DFT results

r2SCAN+rVV10, harmonic predicts that B37N35 (Pm) has a lowest optical phonon at Γ (negative if imaginary) by r2SCAN of 93 cm⁻¹, a highest phonon at Γ without the LO shift by r2SCAN of 1507 cm⁻¹, a lowest phonon among the waves that double the cell (negative if imaginary) by r2SCAN of 40 cm⁻¹, a most imaginary phonon (negative, or 0 if there is none) by r2SCAN of 0 cm⁻¹, a top of the phonon spectrum by r2SCAN of 1601 cm⁻¹ and a mean phonon frequency by r2SCAN of 831 cm⁻¹.
As measured, TaLaO4 (P21/c) has a highest zone-centre phonon of 832 cm⁻¹ (polycrystal, 97.5% dense, infrared reflectivity fit). r2SCAN, harmonic predicts that TaLaO4 (Cmc2_1) has a lowest optical phonon at Γ (negative if imaginary) by r2SCAN of 54 cm⁻¹, a highest phonon at Γ without the LO shift by r2SCAN of 828 cm⁻¹, a lowest phonon among the waves that double the cell (negative if imaginary) by r2SCAN of -23 cm⁻¹, a most imaginary phonon (negative, or 0 if there is none) by r2SCAN of -23 cm⁻¹ and a top of the phonon spectrum by r2SCAN of 901 cm⁻¹.
r2SCAN, harmonic gives In2Ba3O6 (R-3c) a lowest optical phonon at Γ (negative if imaginary) by r2SCAN of 78 cm⁻¹, a highest phonon at Γ without the LO shift by r2SCAN of 556 cm⁻¹, a lowest phonon among the waves that double the cell (negative if imaginary) by r2SCAN of 53 cm⁻¹, a most imaginary phonon (negative, or 0 if there is none) by r2SCAN of 0 cm⁻¹, a top of the phonon spectrum by r2SCAN of 566 cm⁻¹ and a mean phonon frequency by r2SCAN of 240 cm⁻¹.
r2SCAN+rVV10, harmonic gives W2Ti3N6 (R-3m) a lowest optical phonon at Γ (negative if imaginary) by r2SCAN of 48 cm⁻¹, a highest phonon at Γ without the LO shift by r2SCAN of 706 cm⁻¹, a lowest phonon among the waves that double the cell (negative if imaginary) by r2SCAN of 6 cm⁻¹, a most imaginary phonon (negative, or 0 if there is none) by r2SCAN of 0 cm⁻¹, a top of the phonon spectrum by r2SCAN of 706 cm⁻¹ and a mean phonon frequency by r2SCAN of 390 cm⁻¹.
r2SCAN, harmonic predicts that LiTaAl2 (P4/mmm) has a lowest optical phonon at Γ (negative if imaginary) by r2SCAN of 200 cm⁻¹, a highest phonon at Γ without the LO shift by r2SCAN of 444 cm⁻¹, a lowest phonon among the waves that double the cell (negative if imaginary) by r2SCAN of 65 cm⁻¹, a most imaginary phonon (negative, or 0 if there is none) by r2SCAN of 0 cm⁻¹, a top of the phonon spectrum by r2SCAN of 494 cm⁻¹ and a mean phonon frequency by r2SCAN of 266 cm⁻¹.
r2SCAN, harmonic predicts that W4Ni2O11Te2 (I4/mmm) has a lowest optical phonon at Γ (negative if imaginary) by r2SCAN of 32 cm⁻¹, a highest phonon at Γ without the LO shift by r2SCAN of 909 cm⁻¹, a lowest phonon among the waves that double the cell (negative if imaginary) by r2SCAN of -64 cm⁻¹, a most imaginary phonon (negative, or 0 if there is none) by r2SCAN of -64 cm⁻¹ and a top of the phonon spectrum by r2SCAN of 1046 cm⁻¹.
r2SCAN, harmonic predicts that ThPt3 (Pm-3m) has a lowest optical phonon at Γ (negative if imaginary) by r2SCAN of 91 cm⁻¹, a highest phonon at Γ without the LO shift by r2SCAN of 139 cm⁻¹, a lowest phonon among the waves that double the cell (negative if imaginary) by r2SCAN of 62 cm⁻¹, a most imaginary phonon (negative, or 0 if there is none) by r2SCAN of 0 cm⁻¹, a top of the phonon spectrum by r2SCAN of 150 cm⁻¹ and a mean phonon frequency by r2SCAN of 99 cm⁻¹.
r2SCAN, harmonic gives Zr3O3N2 (P-1) a lowest optical phonon at Γ (negative if imaginary) by r2SCAN of 102 cm⁻¹, a highest phonon at Γ without the LO shift by r2SCAN of 808 cm⁻¹, a lowest phonon among the waves that double the cell (negative if imaginary) by r2SCAN of 51 cm⁻¹, a most imaginary phonon (negative, or 0 if there is none) by r2SCAN of 0 cm⁻¹, a top of the phonon spectrum by r2SCAN of 851 cm⁻¹ and a mean phonon frequency by r2SCAN of 369 cm⁻¹.
r2SCAN, harmonic predicts that Zn3Tc11W9Si37 (P4mm) has a lowest optical phonon at Γ (negative if imaginary) by r2SCAN of 39 cm⁻¹, a highest phonon at Γ without the LO shift by r2SCAN of 454 cm⁻¹, a lowest phonon among the waves that double the cell (negative if imaginary) by r2SCAN of 20 cm⁻¹, a most imaginary phonon (negative, or 0 if there is none) by r2SCAN of 0 cm⁻¹, a top of the phonon spectrum by r2SCAN of 457 cm⁻¹ and a mean phonon frequency by r2SCAN of 274 cm⁻¹.
r2SCAN+rVV10, harmonic predicts that GeSi2C3 (Cmc2_1) has a lowest optical phonon at Γ (negative if imaginary) by r2SCAN of 201 cm⁻¹, a highest phonon at Γ without the LO shift by r2SCAN of 850 cm⁻¹, a lowest phonon among the waves that double the cell (negative if imaginary) by r2SCAN of 159 cm⁻¹, a most imaginary phonon (negative, or 0 if there is none) by r2SCAN of 0 cm⁻¹, a top of the phonon spectrum by r2SCAN of 943 cm⁻¹ and a mean phonon frequency by r2SCAN of 560 cm⁻¹.
r2SCAN, harmonic gives CaTeF6 (Fm-3m) a lowest optical phonon at Γ (negative if imaginary) by r2SCAN of -20 cm⁻¹, a highest phonon at Γ without the LO shift by r2SCAN of 577 cm⁻¹, a lowest phonon among the waves that double the cell (negative if imaginary) by r2SCAN of -102 cm⁻¹, a most imaginary phonon (negative, or 0 if there is none) by r2SCAN of -102 cm⁻¹ and a top of the phonon spectrum by r2SCAN of 580 cm⁻¹.
In experiments on SiO2 (P41212), the highest zone-centre phonon is 1196 cm⁻¹ (powder, infrared spectroscopy). r2SCAN, harmonic predicts that α-cristobalite SiO2 has a lowest optical phonon at Γ (negative if imaginary) by r2SCAN of 48 cm⁻¹, a highest phonon at Γ without the LO shift by r2SCAN of 1199 cm⁻¹, a lowest phonon among the waves that double the cell (negative if imaginary) by r2SCAN of 40 cm⁻¹, a most imaginary phonon (negative, or 0 if there is none) by r2SCAN of 0 cm⁻¹, a top of the phonon spectrum by r2SCAN of 1246 cm⁻¹ and a mean phonon frequency by r2SCAN of 566 cm⁻¹.
r2SCAN, harmonic predicts that ZrScLa2N4 (P2/m) has a lowest optical phonon at Γ (negative if imaginary) by r2SCAN of 86 cm⁻¹, a highest phonon at Γ without the LO shift by r2SCAN of 561 cm⁻¹, a lowest phonon among the waves that double the cell (negative if imaginary) by r2SCAN of 74 cm⁻¹, a most imaginary phonon (negative, or 0 if there is none) by r2SCAN of 0 cm⁻¹, a top of the phonon spectrum by r2SCAN of 561 cm⁻¹ and a mean phonon frequency by r2SCAN of 280 cm⁻¹.
r2SCAN, harmonic predicts that Hf2N2Te (P4_2/mmc) has a lowest optical phonon at Γ (negative if imaginary) by r2SCAN of 19 cm⁻¹, a highest phonon at Γ without the LO shift by r2SCAN of 706 cm⁻¹, a lowest phonon among the waves that double the cell (negative if imaginary) by r2SCAN of -21 cm⁻¹, a most imaginary phonon (negative, or 0 if there is none) by r2SCAN of -21 cm⁻¹ and a top of the phonon spectrum by r2SCAN of 809 cm⁻¹.
r2SCAN+rVV10, harmonic gives Pt2Rh3Ge (P3m1) a lowest optical phonon at Γ (negative if imaginary) by r2SCAN of -74 cm⁻¹, a highest phonon at Γ without the LO shift by r2SCAN of 264 cm⁻¹, a lowest phonon among the waves that double the cell (negative if imaginary) by r2SCAN of -73 cm⁻¹, a most imaginary phonon (negative, or 0 if there is none) by r2SCAN of -74 cm⁻¹ and a top of the phonon spectrum by r2SCAN of 264 cm⁻¹.
r2SCAN, harmonic gives AcAsS (P2_1/m) a lowest optical phonon at Γ (negative if imaginary) by r2SCAN of 57 cm⁻¹, a highest phonon at Γ without the LO shift by r2SCAN of 240 cm⁻¹, a lowest phonon among the waves that double the cell (negative if imaginary) by r2SCAN of 35 cm⁻¹, a most imaginary phonon (negative, or 0 if there is none) by r2SCAN of 0 cm⁻¹, a top of the phonon spectrum by r2SCAN of 270 cm⁻¹ and a mean phonon frequency by r2SCAN of 151 cm⁻¹.